Calculated properties

When trigonal Fe1 Mo4 S8 (space group P3m1) is calculated with DFT-PBEsol, the volume is 16.8 Å^3/atom.
We ran DFT (r2SCAN) on tetragonal Al1 Bi1 K1 (space group P4/nmm) and found that its volume is 34.7 Å^3/atom.
We ran r²SCAN+rVV10 on monoclinic Cr1 Nb1 P3 (space group P2₁/m) and found that its volume is 15.2 Å^3/atom.
When monoclinic B3 W3 Zr2 (space group P2₁/m) is calculated with DFT (r2SCAN), the formation energy per atom is -0.56 eV/atom.
When orthorhombic Ca1 Mn3 O4 (space group P2₁2₁2) is calculated with DFT (r2SCAN), the formation energy per atom is -2.16 eV/atom.
When orthorhombic O3 Sr1 Tc1 (space group Cmc2₁) is calculated with hybrid DFT (HSE06), the maximum local magnetic moment is 1.60 Bohr magnetons and the J_s is 0.00 T. In the lab, O3 Sr1 Tc1 (Pnma) shows an ordered moment of 2.13 μB (for Tc, at a low temperature).
We ran DFT (r2SCAN) on CaFeCuAs2 (space group P3m1) and found that its maximum local magnetic moment is 3.17 Bohr magnetons, its J_s is 0.00 T, its magnitude of the spin polarization at the Fermi level is 0.00 % and its FM stabilisation energy against the most favourable competing order is -280 meV per magnetic atom.
We ran DFT (r2SCAN) on the (210) surface of HfFeP (space group Pnma) and found that its specific surface energy is 1.67 J m⁻².
When rhombohedral Fe2 Ir1 Mn1 O6 (space group R3) is calculated with r²SCAN+U, the volume is 10.5 Å^3/atom.
We ran hybrid DFT (HSE06) on Ge (space group Ia-3) and found that its computed bandgap energy is 0.00 eV.
When orthorhombic B2 Co2 Ni1(1 1 1) surface (space group Cmmm) is calculated with DFT (r2SCAN), the specific surface energy is 2.11 J m⁻².
When monoclinic Bi1 La1 O4 Zn1 (space group P2₁) (spin polarization neglected) is calculated with r²SCAN+rVV10, the volumetric mass density is 7.10 g cm⁻³ and the cohesive energy is 4.98 eV/atom.
When orthorhombic P1 Rh1 S1 (space group Pca2₁) (light: 405, lifetime: 1, gap: HSE06, bands: semilocal) is calculated with HSE06, with r²SCAN's spin-orbit correction, the computed energy gap of the cell's light-absorbing material is 2.17 eV.
When monoclinic Hf1 Pt1 Se6 Te1 (space group P2/m) is calculated with r²SCAN+rVV10, the computed bandgap energy is 0.13 eV.
When Nb2Te5 (space group P21/m) is calculated with r²SCAN+rVV10, the formation energy per atom is -0.45 eV/atom.
We ran HSE06 fit to orders on cubic H2 Mn3 O4 (space group I2₁3) (transition: either) and found that its Weiss temperature θ from exchange constants fitted to HSE06 spin-configuration energies is -559 K.
When rhombohedral Mg4 O24 Tc5 V7 (space group R3) is calculated with DFT (r2SCAN), the maximum local magnetic moment is 1.51 Bohr magnetons, the J_s is 0.00 T and the magnitude of the spin polarization at the Fermi level is 100 %.
We ran DFT (r2SCAN) on orthorhombic Au4 Cs2 Mg1(1 0 1) surface (space group Pnma) and found that its work function is 2.25 eV.
We ran DFT (r2SCAN) on trigonal Cd1 Mg1 O3 Zn1 (space group P3m1) and found that its formation energy per atom is -1.89 eV/atom.
We ran Boltzmann equation in r²SCAN on orthorhombic Be1 C1 N2 (space group Cmc2₁) (temperature: 300) and found that its orientation-averaged phonon thermal conductivity at 300 K from r²SCAN Boltzmann transport calculations is 89.26 W/mK, its smallest principal value of the lattice thermal conductivity tensor at 300 K from the Boltzmann transport equation with r²SCAN is 54.97 W/mK, its anisotropy factor κ_lat(max)/κ_lat(min) at T = 300 K from the BTE with the r2SCAN meta-GGA is 2.55, its r2SCAN Boltzmann-equation mean phonon linewidth relative to frequency at 300 K is 0.58 % and its wave-like tunneling fraction of the lattice thermal conductivity at 300 K from the Boltzmann transport equation with r2SCAN is 0.27 %.
We ran r²SCANh on hexagonal Li3 N7 O1 Tc4 (space group P6₃mc) and found that its total magnetic moment per atom is 0.00 μ_B/atom.
When monoclinic Mo5 Y1 (space group P2₁/m) is calculated with DFT (r2SCAN) (remark: the magnetic order is undecided), the maximum local magnetic moment is 0.28 Bohr magnetons, the J_s is 0.03 T, the magnitude of the spin polarization at the Fermi level is 2 % and the FM stabilisation energy against the most favourable competing order is 1 meV per magnetic atom.
We ran r²SCAN+rVV10 on orthorhombic S7 W3 (space group Pmmn) and found that its volumetric mass density is 6.01 g cm⁻³, its energy relative to competing phases is 218 meV per atom, its cohesive energy is 5.28 eV/atom and its Fermi-level density of states is 0.24 per eV per atom.
We ran r²SCAN+U on triclinic O8 Ti5 (space group P1) and found that its volumetric mass density is 4.20 g cm⁻³ and its energy relative to competing phases is 79 meV per atom.